Calculated properties

formula; space group; case; functional; remark; result; experiment
HfSnS4; #82; -; MACE-MPA-0 (machine-learned potential); without LO-TO splitting; top optical phonon 378 cm-1; -
LiGaAsCl; #24; at 3 GPa; RPBE; -; volume 23 Å³/atom; -
Bi2ScAlO6; P4/mmm; at 16 GPa; PBEsol; -; theoretical band gap 1.1 eV; -
Nb6AsP5; #5; +1% uniaxial strain along [100]; HSE06; -; theoretical band gap 0.0 eV; -
CdS; P63mc; +1.5% uniaxial strain along [0001]; MACE-MPA-0 (machine-learned potential); -; volume 26 Å³/atom; unstrained CdS (F-43m): volume = 24.81 Å³/atom (diffraction)
MnFePdNi5; #38; -3.6% uniaxial strain along [010]; PBE; -; volume 12 Å³/atom; -
FeCo9; #38; at 6 GPa; PBE; -; "density of states within about 0.2 eV of the Fermi level 0.910 states/eV per atom; spin polarisation near the Fermi level -62.45 %; largest spin moment on one atom 2.449 μB"; -
Sn3GeSe4; #6; +1% biaxial strain in the (001) plane; HSE06@PBE; -; theoretical smallest direct gap 1.449 eV; -
Ca2TiGeN4; #82; -3% biaxial strain in the (001) plane; PBEsol; -; strain normal to the (001) plane 7.489 %; -
Mg2Hg4S5Se; #156; -; PET-OMat-S (machine-learned potential); -; "shear modulus (Hill average) 16.16 GPa; Young's modulus (Hill average) 43.71 GPa; elastic constant C11 71.44 GPa; elastic constant C12 40.85 GPa; elastic constant C13 34.75 GPa; elastic constant C33 79.96 GPa"; -
CdZnS2; #115; -4.5% uniaxial strain along [100]; Stillinger-Weber (force field); -; volume 22 Å³/atom; -
Hf2ZrMoSi4; #47; -; PBE; -; volume 17 Å³/atom; -
Mg2Hg2S3Se; #160; -; MACE-MPA-0 (machine-learned potential); -; volume 26 Å³/atom; -
ScBiO3; R32; -; PBEsol; -; energy of formation -2.4 eV/atom; -
Zn2STe; #156; -; PBE; -; "lattice constant a 4.111 Å; lattice constant c 13.43 Å; density 4.906 g/cm³; mean distance to the nearest neighbour 2.457 Å; shortest distance from Zn to its first shell of neighbours 2.346 Å; longest distance from Zn to its first shell of neighbours 2.660 Å"; -
14H-SiC; -; at 5 GPa; Vashishta (force field); -; volume 10 Å³/atom; SiC (P3m1) at ambient pressure: volume = 10.35 Å³/atom (diffraction)